{"formula": "BaFeN2", "sg": "Cmce", "case": "spin-paired calculation", "xc": "DFT (r2SCAN)", "volume [Å^3/atom]": 15}
{"formula": "Ca4Sb3", "sg": "I-43d", "xc": "r2SCAN+rVV10", "volume [Å^3/atom]": 30}
{"formula": "Rb3TaTe5", "sg": "P6_3/m", "xc": "DFT (r2SCAN)", "volume [Å^3/atom]": 38}
{"formula": "LaCo4", "sg": "I4/mmm", "xc": "DFT (r2SCAN)", "volume [Å^3/atom]": 16}
{"formula": "TaSiCl8", "sg": "C2/m", "xc": "r2SCAN+rVV10", "volume [Å^3/atom]": 27}
{"formula": "Na3CuSeCl2", "sg": "P63/mmc", "xc": "r2SCAN+rVV10", "volume [Å^3/atom]": 21}
{"formula": "CuS", "sg": "F-43m", "xc": "DFT (PBE)", "volume [Å^3/atom]": 18, "experiment": "CuS (P63/mmc): volume 17.04 Å³/atom (diffraction)"}
{"formula": "Fe3CrO6", "sg": "Pna21", "xc": "r2SCAN+U", "volume [Å^3/atom]": 11}
{"formula": "La6Pb2C", "sg": "Fm-3m", "xc": "r2SCAN+rVV10", "volume [Å^3/atom]": 30}
{"formula": "LiHfIrGe", "sg": "F-43m", "xc": "DFT (PBE)", "volume [Å^3/atom]": 15}
{"formula": "Os2MnGa", "sg": "Fm-3m", "xc": "DFT (r2SCAN)", "volume [Å^3/atom]": 13}
{"formula": "AgCdMo2F16", "sg": "P-1", "xc": "r2SCAN+U", "volume [Å^3/atom]": 16}
{"formula": "WOF4", "sg": "I4", "xc": "r2SCAN+rVV10", "volume [Å^3/atom]": 13, "experiment": "WOF4 (C2/m): volume 14.86 Å³/atom (diffraction)"}
{"formula": "Ta3Os", "sg": "Pm-3n", "xc": "DFT (r2SCAN)", "volume [Å^3/atom]": 17}
{"formula": "Bi2OCl2F2", "sg": "P2_1/m", "xc": "r2SCAN+rVV10", "volume [Å^3/atom]": 18}
{"formula": "Ca2RhRuO6", "sg": "C2/m", "xc": "DFT (r2SCAN)", "volume [Å^3/atom]": 11}
{"formula": "GdNbN2", "sg": "R-3m", "xc": "DFT (r2SCAN)", "volume [Å^3/atom]": 13}
{"formula": "double perovskite Sr2CoUO6", "xc": "r2SCAN+U", "volume [Å^3/atom]": 14}
{"formula": "MnVO4", "sg": "P2_1/m", "xc": "DFT (PBE)", "volume [Å^3/atom]": 12}
{"formula": "SrBeF4", "sg": "I41/a", "xc": "DFT (PBE)", "volume [Å^3/atom]": 13}
{"formula": "HfCl", "sg": "R-3m", "xc": "DFT (PBE)", "volume [Å^3/atom]": 25}
{"formula": "Ca2MnOsO6", "sg": "P21/c", "xc": "r2SCAN+U", "volume [Å^3/atom]": 11}
{"formula": "Ca4Ni3C18", "sg": "P-3m1", "xc": "r2SCAN+rVV10", "volume [Å^3/atom]": 11}
{"formula": "NOBr (nitrosyl bromide)", "sg": "Pnma", "xc": "r2SCAN+D4", "volume [Å^3/atom]": 21}
{"formula": "Cs2AuRhI6", "sg": "Fm-3m", "xc": "r2SCAN+rVV10", "volume [Å^3/atom]": 36}
{"formula": "Ca2Pt2Cd", "sg": "Immm", "xc": "DFT (r2SCAN)", "volume [Å^3/atom]": 22}
{"formula": "Ru2SiSe4", "sg": "Fd-3m", "xc": "DFT (r2SCAN)", "volume [Å^3/atom]": 20}
{"formula": "NaBe2AlO4", "sg": "P-3m1", "xc": "DFT (r2SCAN)", "volume [Å^3/atom]": 8}
{"formula": "wurtzite manganese(II) oxide", "xc": "r2SCAN+U+rVV10", "volume [Å^3/atom]": 13, "experiment": "volume 13.26 Å³/atom (diffraction)"}
{"formula": "TlBa2I5", "sg": "Cc", "xc": "DFT (PBE)", "volume [Å^3/atom]": 56}
{"formula": "Co2F7", "sg": "P-1", "xc": "DFT (r2SCAN)", "volume [Å^3/atom]": 12}
{"formula": "VCrNi4Be2", "sg": "P4/mmm", "xc": "DFT (r2SCAN)", "volume [Å^3/atom]": 10}